Computed values

Cu2GaBS4 (I-4)
functional: vdW-DF-cx
calculated Eg (direct): 1.877 eV

InGaSeTe (Ima2), biaxially strained by -3.6% in the (001) plane
functional: LDA
calculated Eg (direct): 0.269 eV

15R-SiC (R3m)
functional: mBJ
calculated Eg (direct): 4.239 eV
experimental value: SiC (3C, F-43m): smallest direct gap = 6.0 eV (298 K)

YScInN3 (I4mm), biaxially strained by -3% in the (100) plane
functional: GGA-PBE
calculated Eg (direct): 0.507 eV

In4Te2SeS, sheet
functional: GGA-PBEsol
calculated Eg (direct): 0.961 eV

SrPbTi2O6 (I-42m)
functional: HSE
calculated Eg (direct): 3.370 eV

WMoSSe3 (P3m1), -1% [11-20] uniaxial strain
functional: LDA
calculated Eg (direct): 1.156 eV

ZrSnSe4 (P-3m1)
functional: r²SCAN
calculated Eg (direct): 1.295 eV

ScBi2AlO6 (Imm2)
functional: HSE
calculated Eg (direct): 3.156 eV

InSc5N6 (Cm)
functional: GGA-PBEsol
calculated Eg (direct): 1.809 eV

GaAlBP3 (P3m1)
functional: GGA-PBE
calculated Eg (direct): 0.700 eV

hexagonal InGaO3, -1.5% [0001] uniaxial strain
functional: PBE0@PBE
calculated Eg (direct): 4.150 eV
experimental value: unstrained InGaO3 (β-Ga2O3 type, C2/m): band gap = 3.3 eV (approximate)

MgGeN2 (P3m1), +3% biaxial strain in the (0001) plane
functional: PBE0
calculated Eg (direct): 1.750 eV
experimental value: MgGeN2 (Pna21): band gap = 4.28 eV (film, optical transmittance)

P-AuBr, +2% [100] uniaxial strain
functional: HSE06@PBE
calculated Eg (direct): 2.434 eV

Cs4HgCdTe2 (R-3m)
functional: r2SCAN+rVV10
calculated Eg (direct): 2.037 eV

Mg2Zn2TeSe3 (R3m)
functional: GGA-PBEsol
calculated Eg (direct): 0.437 eV

Pb4SSeTe2 (C2/m)
functional: rev-vdW-DF2
calculated Eg (direct): 0.607 eV

NaCaBr3 (Pm-3m)
functional: HSE06@PBE
calculated Eg (direct): 4.469 eV

Pb4MgSe3Te2 (R3m)
functional: PW91
calculated Eg (direct): 0.648 eV

GaAlPAs (Pmm2), ε_biax = +1% in the (001) plane, all other strains zero
functional: HSE03
calculated Eg (direct): 1.960 eV

Al3PAsSb (Imm2)
functional: GGA-PBE
calculated Eg (direct): 1.224 eV

3R-MoSe2 (R3m), -3% biaxial strain in the (0001) plane
functional: GW (G0W0@PBE)
calculated Eg (direct): 1.877 eV
experimental value: unstrained MoSe2 (P63/mmc): smallest direct gap = 1.57 eV (300 K, A exciton transition energy, exciton binding not added)

Pb2SeTe (P4mm), -1% uniaxial strain along [001]
functional: LDA
remark: doubtful: the k-points may have missed a band edge, or a crossing of bands
calculated Eg (direct): 0.311 eV
experimental value: unstrained PbSe0.5Te0.5 (alloy, Fm-3m): band gap = 0.3 eV (300 K, optical gap)

cubic ZrO2
functional: GW (G0W0@PBE)
calculated Eg (direct): 5.187 eV
experimental value: ZrO2 (monoclinic, P21/c): smallest direct gap = 5.3 eV (electron energy loss spectroscopy)